First-principles data

| Formula | Symmetry | Case | Method | Remark | Result | measured |
|---|---|---|---|---|---|---|
| tetragonal AgAuIn | P4/nmm, no. 129 | - | sX-LDA | - | density of states within about 0.2 eV of the Fermi level 0.303 states/eV per atom | - |
| monoclinic B3Ca5FO9 | Cm, no. 8 | uniaxial [010] strain of -1.5% | DFT-r2SCAN | - | lattice constant a 8.159 Å; lattice constant b 15.80 Å; lattice constant c 3.548 Å; density 2.927 g/cm³; mean distance to the nearest neighbour 1.686 Å; shortest distance from F to its first shell of neighbours 2.357 Å | B3Ca5FO9 (Cm): a = 8.129, b = 16.051, c = 3.539 Å (diffraction structure determination, on the paper's own axes) |
| triclinic Cd2Hg4S3Se3 | P1, no. 1 | - | PBEsol+D3(BJ) | doubtful: it includes the strain energy of another functional's geometry | energy of mixing from CdHg2S3 and CdHg2Se3 in the Cmc21 structure -1.489 meV/atom | - |
| tetragonal Ba4Ge3HfO12 | P4/mmm, no. 123 | - | DFT-HSE06 | - | calculated smallest direct gap 3.279 eV | - |
| monoclinic Ge4Si3Sn | Pm, no. 6 | - | DFT-r2SCAN | - | lowest optical phonon at the zone centre (negative if imaginary) 73.92 cm⁻¹ | - |
| orthorhombic NiOZr3 | Cmcm, no. 63 | biaxially strained by -0.75% in the (010) plane | optB88-vdW | - | density of states within about 0.2 eV of the Fermi level 0.706 states/eV per atom | - |
| tetragonal Ag2Zn | I4/mmm, no. 139 | biaxially strained by -1.2% in the (100) plane | optB88-vdW | doubtful: the differences between the cells may be largely numerical noise or rounding | lowest optical phonon at the zone centre (negative if imaginary) 79.54 cm⁻¹ | - |
| orthorhombic BCo | Pnma, no. 62 | biaxially strained by +0.8% in the (001) plane | HISS | - | energy relative to the unstrained cell 1.746 meV/atom; mean in-plane stress, positive in tension 4.619 GPa | - |
| monoclinic Ga2SSeTe | Cc, no. 9 | - | LC-ωPBE | doubtful: the cell and its end members may not have kept one structure | energy of mixing from Ga2S2Se and Ga2Te2Se in the I41md structure -1.407 meV/atom | - |
| cubic PbRu | Pm-3m, no. 221 | - | sX-LDA | doubtful | density of states within about 0.2 eV of the Fermi level 0.163 states/eV per atom | - |
| In2GaAlSb3P | Cm | - | SevenNet-l3i5 (machine-learned potential) | - | volume 30.7 Å³ per atom | - |
| tetragonal PtV | P4/mmm, no. 123 | biaxially strained by +1% in the (001) plane | WC | without LO-TO splitting | top optical phonon 218 cm⁻¹ | - |
| trigonal Cu2HgS2Te | P3m1, no. 156 | - | DFT-r2SCAN | - | energy of formation -0.14 eV per atom | - |
| tetragonal CaSe4SiTl2 | I-42m, no. 121 | - | DFT-PBEsol | - | volume 26.7 Å³ per atom | - |
| hexagonal BeCsP | P63/mmc, no. 194 | - | DFT-r2SCAN | - | hole mass (harmonic mean over directions) 0.420 m_e | - |
| rhombohedral Cl2F2La2Se | R-3m, no. 166 | uniaxial [1-100] strain of -1.2% | r2SCAN+D3(BJ) | - | lowest optical phonon at the zone centre (negative if imaginary) 55.18 cm⁻¹ | - |